{"compound": "orthorhombic CdZr₃N", "space_group": "Pmmm", "method": "r2SCAN", "electron-phonon coupling constant λ": 0.370, "electrons' mean free path at 300 K [nm]": 4.917}
{"compound": "chalcopyrite CuGaSe₂", "system": "+1% biaxial strain in the (100) plane", "method": "PBEsol", "remark": "doubtful: the gap is so narrow that the bands may be crossed or inverted", "calculated smallest direct gap [eV]": 0.097, "expt.": "unstrained CuGaSe2 (I-42d): band gap = 1.68 eV (bulk)"}
{"compound": "orthorhombic Cs₂H₂FCl₃", "space_group": "Fmm2", "system": "+2.4% uniaxial strain along [100]", "method": "LDA", "energy relative to the unstrained cell [meV/atom]": 0.741, "uniaxial stress, positive in tension [GPa]": 0.403}
{"compound": "TeSe2", "space_group": "C2", "method": "r2SCAN+D3(BJ)", "volume [Å³/atom]": 29.0}
{"compound": "hexagonal BaCd₂", "space_group": "P6/mmm", "method": "optB88-vdW", "remark": "doubtful", "mean Fermi velocity [10⁵ m/s]": 4.391}
{"compound": "Cd3Hg2Se5", "space_group": "R3m", "method": "Stillinger-Weber (force field)", "remark": "without LO-TO splitting", "top optical phonon [cm-1]": 256}
{"compound": "rhombohedral BaCaS₂", "space_group": "R-3m", "system": "+1.6% biaxial strain in the (0001) plane", "method": "PET-MAD-S 1.6 (machine-learned potential)", "lowest optical phonon at the zone centre (negative if imaginary) [cm⁻¹]": 105.5}
{"compound": "orthorhombic TiGaSi", "space_group": "Cmcm", "method": "optPBE-vdW", "calculated band gap [eV]": 0.00}
{"compound": "tetragonal HfPdCu", "space_group": "I4mm", "method": "HSE06", "density of states within about 0.2 eV of the Fermi level [states/eV per atom]": 0.300, "mean Fermi velocity [10⁵ m/s]": 6.257}
{"compound": "tetragonal BaRhSnGe₂", "space_group": "I4mm", "system": "on the lattice of BaNiSnGe2", "method": "WC", "calculated band gap [eV]": 0.00}
{"compound": "tetragonal WNbSi₂", "space_group": "P4mm", "method": "r2SCAN", "resistivity from phonons at 300 K (in the basal plane) [μΩ cm]": 18.64, "resistivity from phonons at 300 K (along c) [μΩ cm]": 85.49, "electron-phonon coupling constant λ": 0.374, "electrons' mean free path at 300 K [nm]": 7.019}
{"compound": "Pt3Ni2Au", "space_group": "P4/mmm", "system": "at 7.5 GPa", "method": "HSE06", "density of states within about 0.2 eV of the Fermi level [states/eV per atom]": 0.357, "spin polarisation near the Fermi level [%]": -27.88, "largest spin moment on one atom [μB]": 1.291}
{"compound": "monoclinic LaNbO₄", "space_group": "P2/c", "method": "r2SCAN+D3(BJ)", "mean electronic relative permittivity": 4.558, "long-wavelength refractive index (mean over directions)": 2.135, "expt.": "LaNbO4 (fergusonite, C2/c): refractive index = 2.187 (single crystal, greatest principal value)"}
{"compound": "orthorhombic Cu₃Ge", "system": "+2% biaxial strain in the (010) plane", "method": "PET-OMAD-S (machine-learned potential)", "lowest optical phonon at the zone centre (negative if imaginary) [cm⁻¹]": 83.56}
{"compound": "monoclinic Nb₆Pt₃CuNi₂", "space_group": "C2/m", "system": "at 10 GPa", "method": "PBEsol", "remark": "without LO-TO splitting", "top optical phonon [cm-1]": 290}
{"compound": "tetragonal InAl₂P₃", "space_group": "I-4m2", "system": "at 8 GPa", "method": "DD-RSH-CAM", "calculated smallest direct gap [eV]": 2.496}
{"compound": "Ba2MgSeO6", "space_group": "Fm-3m", "method": "PBEsol", "mean electron mass [m_e]": 0.28}
{"compound": "tetragonal ScInN₂", "space_group": "P-4m2", "method": "PBEsol", "volume [Å³/atom]": 14.8}
{"compound": "trigonal AsNO", "space_group": "P3₂", "method": "r2SCAN", "calculated band gap [eV]": 2.80}
{"compound": "monoclinic CsRbAl₂S₄", "space_group": "C2", "system": "-3% uniaxial strain along [010]", "method": "MS0", "energy relative to the unstrained cell [meV/atom]": 1.767, "uniaxial stress, positive in tension [GPa]": -0.583}
{"compound": "cubic Mg₂C", "space_group": "Fm-3m", "system": "+1.5% biaxial strain in the (110) plane", "method": "PBEsol", "lowest optical phonon at the zone centre (negative if imaginary) [cm⁻¹]": 355.2}
{"compound": "rhombohedral Ba₂AuSi", "space_group": "R3m", "method": "HSE06", "remark": "without LO-TO splitting", "top optical phonon [cm-1]": 218}
{"compound": "rhombohedral NaLiTiTeO₆", "space_group": "R3", "method": "RS-DDH+SOC", "calculated band gap [eV]": 5.49}
{"compound": "Pb2SnSe3", "space_group": "Immm", "system": "on the lattice of Pb2SnS3", "method": "PBEsol", "calculated band gap [eV]": 0.00, "expt.": "Pb2SnSe3 (alloy, Fm-3m): band gap = 0.1 eV (film, doped, 2 K, infrared Landau-level magneto-spectroscopy)"}
{"compound": "tetragonal ZnAt₂", "space_group": "I-42d", "method": "PBEsol", "mean electronic relative permittivity": 5.827, "long-wavelength refractive index (mean over directions)": 2.414, "birefringence (extraordinary less ordinary index)": 0.062}
{"compound": "cubic Pt₇Au", "space_group": "Fm-3m", "method": "EAM (force field)", "volume [Å³/atom]": 15.3}
{"compound": "FeB-type HfSi", "space_group": "Pnma", "system": "at 2.5 GPa", "method": "PBEsol", "remark": "without LO-TO splitting", "top optical phonon [cm-1]": 422}
{"compound": "tetragonal YSc₂InN", "space_group": "P4/mmm", "system": "-0.75% uniaxial strain along [110]", "method": "r2SCAN", "remark": "without LO-TO splitting", "top optical phonon [cm-1]": 469}
{"compound": "InPO4", "space_group": "I-4", "method": "r2SCAN", "mean electron mass [m_e]": 0.60}
{"compound": "orthorhombic SrAg₂SiTe₄", "space_group": "I222", "method": "optB88-vdW", "lowest optical phonon at the zone centre (negative if imaginary) [cm⁻¹]": 20.45}
{"compound": "Al", "space_group": "Fm-3m", "system": "+2.25% shear strain between [001] and [110]", "method": "LDA", "density of states within about 0.2 eV of the Fermi level [states/eV per atom]": 0.382, "mean Fermi velocity [10⁵ m/s]": 14.84, "Drude plasma energy (mean over directions) [eV]": 12.49, "resistivity times mean free path, ρλ (mean over directions) [10⁻¹⁶ Ω m²]": 5.064, "energy relative to the unstrained cell [meV/atom]": 1.146, "shear stress [GPa]": 1.132, "expt.": "unstrained Al (Fm-3m): plasma energy = 14.76 eV (Drude fit to measurements, epsilon infinity taken as 1), product of resistivity and mean free path = 7.6 10⁻¹⁶ Ω m² (single crystal, by Fuchs' model, residual resistivity against thickness)"}
{"compound": "rhombohedral MgAl₂TiO₆", "space_group": "R3", "system": "-3.6% uniaxial strain along [0001]", "method": "PBEsol", "calculated smallest direct gap [eV]": 3.370}